Hf2MnGe2 (C2/m); DFT-r2SCAN; atomic volume 17.2 Å^3/atom
YAg2ScSe4 (P2/m, No. 10); r²SCAN shifted to the HSE06 gap; theoretical energy difference ΔE (absorption onset minus band gap) 0.58 eV; direct absorption edge (α = 10 μm⁻¹) 2.88 eV; direct absorption coefficient at 589 nm 0.00 per μm; ideal solar cell efficiency for a 0.5 μm thick absorber with direct absorption only 9.3 %
Ag(C2H6N2S)(CN) (P-1, No. 2); r²SCAN+rVV10; C44 12.3 GPa; C55 3.0 GPa; C66 7.4 GPa; C14 0.2 GPa; C15 4.0 GPa; C16 4.8 GPa
MgScS2 (R-3m, No. 166); DFT-r2SCAN; absorptive part of the interband relative permittivity at 3 eV 0.84; absorptive part of the interband relative permittivity at 5 eV 4.3
BaSrCu2As4 (Amm2, No. 38); DFT-r2SCAN; avg. Bader charge (Ba) 1.29 e; avg. Bader charge (Sr) 1.45 e; avg. Bader charge (Cu) 0.10 e; avg. Bader charge (As) -0.74 e
Ba2CaC6O6N6 (R-3); DFT-HSE06; theoretical energy band gap 6.03 eV
Ca(OH)F (Pmn21, No. 31); DFT-HSE06; theoretical smallest direct gap 6.94 eV; theoretical SOC-corrected band gap 6.94 eV
NaCaGdF6 (P3, No. 143); DFT-r2SCAN; avg. Bader charge (Na) 0.91 e; avg. Bader charge (Ca) 1.70 e; avg. Bader charge (Gd) 2.34 e; avg. Bader charge (F) -0.82 e
Ba2PdZn6 (P-3m1, No. 164); DFT-r2SCAN; electric field gradient V_zz at Ba 0.37 ×10²¹ V/m²; electric field gradient asymmetry η at the barium nucleus 0.00; size of the Ba NMR quadrupolar coupling C_Q 2.11 MHz; highest-frequency Ba NQR line 1.05 MHz; electric field gradient V_zz at Pd 0.88 ×10²¹ V/m²; electric field gradient asymmetry η at the palladium nucleus 0.00
RbNaIn2Br6 (R3, No. 146); r²SCAN+rVV10; conduction-band effective mass parallel to the ab plane 0.52 m0; electron effective mass along c 0.73 m0
Mg17AgZn11 (Cm, No. 8); DFT-r2SCAN; DOS at the Fermi level 0.31 per eV per atom
PbCrO3 (Pm-3m, No. 221); r²SCAN+U; magnetic polarization J 0.41 T; degree of spin polarisation at the Fermi energy 100 %
La2RuAg (Amm2, No. 38); DFT-r2SCAN; real permittivity ε′ at 633 nm -1.8; imaginary part of the dielectric function at 633 nm 20
TiFe12 (I4/mmm, No. 139); DFT-r2SCAN; ρλ product along the least favorable axis 16.8 ×10⁻¹⁶ Ω m²; degree of spin polarization of the current 69 %
K2PbMnBr6 (R-3); r²SCAN+U+rVV10 shifted to the HSE06 gap; static refractive index n(0) 1.93; high-frequency dielectric constant 3.73; index of refraction n for 589 nm light 2.00; long-wavelength birefringence 0.042; birefringence Δn at 589 nm 0.047; Abbe no. 17
Ba5Ga5Si (P-6m2); DFT-r2SCAN; NN Ga–Ga separation 2.63 angstrom; minimum barium–gallium bond distance d_min 3.46 angstrom; minimum barium–silicon bond distance d_min 3.46 angstrom
La2Mo2O7 (Pnnm, No. 58); r²SCAN+U; ratio of bulk to shear moduli (K/G) 2.02; longitudinal acoustic velocity 5.88 km s⁻¹; shear sound velocity 3.21 km s⁻¹; Debye sound velocity v_D 3.58 km s⁻¹; θ_D 449 K; minimum lattice thermal conductivity 1.2 W/(m K)
Hf2Ta5Fe6 (R-3m, No. 166); DFT-r2SCAN; G 86.1 GPa; elastic modulus 221 GPa; ν 0.28; crystallographic density D_x 13.4 g cm⁻³; bulk modulus 168 GPa; elastic anisotropy (universal index) 0.18
CaTeO4 (P2/c, No. 13); DFT-r2SCAN; atomic volume 13.2 Å^3/atom; vs expt.: CaTeO4 (Pna21): volume 16.87 Å³/atom (293 K, diffraction)
CrMn4Ga (C2/m, No. 12); DFT-r2SCAN; DOS at the Fermi level 0.49 per eV per atom
Au2ZnSb (C2/m, No. 12); DFT-r2SCAN; spectral reflectance R(λ) at 450 nm 72 %; spectral reflectance R(λ) at 550 nm 77 %; spectral reflectance R(λ) at 633 nm 78 %; spectral reflectance R(λ) at 650 nm 79 %
La2GaGe2 (C2/m); DFT-r2SCAN; La 5d PDOS per atom integrated over occupied states 2.1; band center ε_5d − E_F of occupied La states -2.13 eV; La 4f PDOS per atom integrated over occupied states 0.2; band center ε_4f − E_F of occupied La states -1.49 eV; Ga 4s PDOS per atom integrated over occupied states 1.0; band center ε_4s − E_F of occupied Ga states -6.84 eV
MgPd3Ga2 (P4/mmm, No. 123); DFT-r2SCAN; absorption cross section per unit volume of a small sphere in water from 400 to 700 nm 32 μm²/μm³; absorption cross section per unit volume of a small sphere in water from 700 to 1350 nm 2.4 μm²/μm³
KHg2InSe4 (I222, No. 23); r²SCAN+rVV10; effective mass of electrons 0.27 m0
Gd3Ni13B2 (P6/mmm, No. 191); DFT-r2SCAN; mean Gd Bader volume 15.8 Å^3; mean Ni Bader volume 12.7 Å^3; mean B Bader volume 7.7 Å^3
PdAu8Zn2 (C2/m); DFT-r2SCAN; ρλ product along the least favorable axis 10.9 ×10⁻¹⁶ Ω m²
AuGa (Cmcm, No. 63); DFT-r2SCAN; avg. Bader charge (Au) -0.65 e; avg. Bader charge (Ga) 0.65 e
FeRhPd2Pt2 (Pmc21, No. 26); DFT-r2SCAN; atomic volume 14.5 Å^3/atom
Ba3Sr3As4P2 (P-62m, No. 189); r²SCAN+rVV10; atomic volume 32.3 Å^3/atom
Zr3Fe3CuGe2 (P-62m, No. 189); DFT-r2SCAN; atomic volume 16.2 Å^3/atom
Mn2Fe5Al (I4/mmm); DFT-r2SCAN; mean Mn Bader volume 12.4 Å^3; mean Fe Bader volume 13.4 Å^3; mean Al Bader volume 7.7 Å^3
Ti2NbZn2 (P-1); DFT-r2SCAN; absorptive part of the interband relative permittivity at 3 eV 18; absorptive part of the interband relative permittivity at 5 eV 6.6